Compound; Space group; System; Method; Theoretical bandgap energy [eV]; experiment
orthorhombic Nb2MoO8 (niobium molybdenum oxide); Cmm2; +3% biaxial strain in the (001) plane; SCAN; 1.5; -
monoclinic Hf2TiCrN4 (hafnium titanium chromium nitride); P2/m; -; hybrid DFT (HSE06); 0.0; -
monoclinic ordered BaSi0.25Ge0.75; Cm; +0.8% uniaxial strain along [010]; hybrid DFT (HSE06); 0.0; -
monoclinic C4H7BrINS2; Cc; at 3 GPa; HSE06+D3(BJ); 3.4; -
monoclinic MgAg2MnO4 (magnesium silver manganese oxide); P2/m; -0.75% biaxial strain in the (001) plane; DFT (PBEsol); 0.2; -
LaPt2Ga2; P4/nmm; -; hybrid DFT (HSE06); 0.0; -
tetragonal NiO (nickel monoxide); I4/mmm; spins parallel; MS-PBEl; 0.4; NiO (phase not stated): band gap = 3.6 eV (approximate, p-type)
1T-hafnium(IV) selenide; -; -1.5% uniaxial strain along [0001]; r2SCAN+D3(BJ); 0.7; unstrained HfSe2 (P-3m1): band gap = 1.1 eV
Ag5PO4F2; Amm2; -; DFT (r2SCAN); 0.4; -
tetragonal Lu2MnIr4As3 (lutetium manganese iridium arsenide); P-4m2; on the lattice of La2MnIr4As3; hybrid DFT (HSE06); 0.0; -
rhombohedral intermetallic Pt3Cu2; R-3m; at 5 GPa; HISS; 0.0; -
Y3RhPd2Ga3; P-62m; -; OFR2; 0.0; -
cubic intermetallic Li2PbSn; F-43m; -; hybrid DFT (HSE06); 0.0; -
tetragonal ordered HgSn0.5Ge0.5P2; I-4; -; HSE03; 0.4; -
ZnGaAlSe4; I-4; -; HSE06@PBE; 2.9; -
trigonal TiCo2PdSi5 (titanium cobalt palladium silicide); P3m1; -; MS-PBEl; 0.0; -
triclinic ordered Sr0.25Ca1.75Ni; P1; +4.5% biaxial strain in the (100) plane, other dimensions held; hybrid DFT (HSE06); 0.0; -
rhombohedral RbSmO2 (rubidium samarium oxide); R-3m; +1.5% uniaxial strain along [0001], other dimensions held; DFT (r2SCAN); 0.0; -
monoclinic ordered GeSe0.75Te0.25; Pm; -; hybrid DFT (HSE06); 1.0; -
triclinic In2GaBNP3; P1; -1% biaxial strain in the (010) plane; evGW@r2SCAN; 0.7; -
monoclinic ordered In0.375Ga0.5Al0.125P; Pm; -; B1WC; 1.7; -
tetragonal intermetallic Mg5Pd4Pt; P4/mmm; +2.25% shear strain between [100] and [001]; N12-SX; 0.0; -
1T-Sc2CCl2; P-3m1; -; DFT (LDA); 0.7; -
monoclinic Sr2CoAl2O6 (strontium cobalt aluminum oxide); C2/m; -; hybrid DFT (HSE06); 3.1; -
6H hexagonal perovskite Ba3SrTa2O9; -; +0.8% biaxial strain in the (0001) plane; hybrid DFT (HSE06); 5.7; -
monoclinic Ga3Al2N4P; Cm; -; hybrid DFT (HSE06); 1.3; -
trigonal Pt2Si3 (platinum silicide); P-3m1; -; hybrid DFT (HSE06); 0.0; -
TiCoGe; P63mc; -; hybrid DFT (HSE06); 0.0; -
orthorhombic intermetallic IrCo5Ag2; Amm2; +1% uniaxial strain along [001], other dimensions held; HISS; 0.0; -
orthorhombic CaSc2O4 (calcium scandium oxide); Pnma; at 10 GPa; ωB97X; 10.5; -
orthorhombic C10H4F2O2S; Pnma; at 1.5 GPa; r2SCAN+D3(BJ); 3.3; -
tetragonal intermetallic Sc3HfCd4; P4/mmm; -; optPBE-vdW; 0.0; -